Task: estimate the PBEsol result for Pt5NiSi6 [C2/m].
Answer: volume 14.5 Å³ per atom

Task: estimate the r²SCAN+rVV10 result for hexagonal TiSe2 [P63/mmc].
Answer: volume 22.5 Å³ per atom
Measurements on TiSe2 (P-3m1) find a volume of 21.80 Å³/atom (diffraction).

Q: What does rVV10 give for triclinic C22H4F8O2 [P-1] (remark: without LO-TO splitting)?
A: The maximum zone-center phonon frequency (no LO-TO splitting) is 3145 cm⁻¹.

Task: estimate the LDA result for cubic CoCu [Pm-3m].
Answer: volume 10.5 Å³ per atom

Q: What does HSE06 give for 9R-BaSiO3 (+1.5% biaxial strain in the (0001) plane, other dimensions held)?
A: The average electron effective mass is 0.39 m₀.

Task: estimate the rVV10 result for hexagonal FeCo4Pd [P6/mmm] (remark: without LO-TO splitting).
Answer: maximum zone-center phonon frequency (no LO-TO splitting) 281 cm⁻¹

Task: estimate the SevenNet-0 (machine-learned potential) result for orthorhombic Pd4LiAg2 [Immm].
Answer: lowest optical-branch frequency at the BZ center (negative for an imaginary mode) 26.40 cm⁻¹

Task: estimate the SevenNet-0 (machine-learned potential) result for rhombohedral Ni2CuIn4 [R-3m].
Answer: heat of formation -0.08 eV per atom

Task: estimate the PBEsol result for InCuS [R-3m].
Answer: volume 21.7 Å³ per atom

Q: What does optB86b-vdW give for InScZnO4 [R3m] (+1% biaxial strain in the (0001) plane)?
A: The theoretical E_g is 1.79 eV.

Q: What does PBEsol give for tetragonal CdPdPtGe2 [I-4m2]?
A: The DOS near E_F (about ±0.2 eV) is 0.356 states/eV per atom.

Task: estimate the r2SCAN result for orthorhombic TiFe5Co3 [Imm2] (remark: doubtful).
Answer: net magnetization 1.97 μB per atom

Q: What does HSE06 give for trigonal NbTiMoTe6 [P3m1]?
A: The theoretical E_g is 0.00 eV.

Q: What does r²SCAN+rVV10 give for cubic AgBC4N4 [P-43m] (-0.8% biaxial strain in the (001) plane)?
A: The strong-absorption onset (α = 10 μm⁻¹) is 4.661 eV, the spectral reflectance at 589 nm is 6.212 %, the n(589 nm) is 1.664, the optical extinction coefficient at a wavelength of 589 nm is 0.000, the n(193 nm) is 1.608 and the optical extinction coefficient at a wavelength of 193 nm is 0.007.

Q: What does rMS-RPBEl give for hexagonal Pd2In3 [P63/mmc]?
A: The theoretical E_g is 0.00 eV.

Task: estimate the MACE-MPA-0 (machine-learned potential) result for orthorhombic CdZn2STe2 [C222] (-1% biaxial strain in the (001) plane).
Answer: elastic strain energy 0.964 meV per atom and mean biaxial stress (tension positive) -0.617 GPa